Calculated properties

When CuAl3P2S2 (space group Pmn21) is calculated with r2SCAN, the volume is 19.4 Å³/atom.
We ran r2SCAN on Y₂Au₂In (space group P4/mbm) and found that its volume is 23.4 Å³/atom.
We ran r2SCAN on Li3Si (space group P63/mmc) and found that its volume is 15.3 Å³/atom.
We ran PBEsol on CrIrPtBe (space group P4mm) and found that its volume is 12.1 Å³/atom.
When SrCaHg6 (space group P-6m2) is calculated with r2SCAN, the volume is 26.0 Å³/atom.
When YbCdPb (space group P63mc) is calculated with r2SCAN, the volume is 27.1 Å³/atom.
When Sr₂Cu₆P₅ (space group I4/mmm) is calculated with r2SCAN+rVV10, the volume is 15.6 Å³/atom. In experiments on it, the volume is 16.06 Å³/atom (293 K, diffraction).
We ran r2SCAN on Ca4Mg (space group P63/mmc) and found that its volume is 39.3 Å³/atom.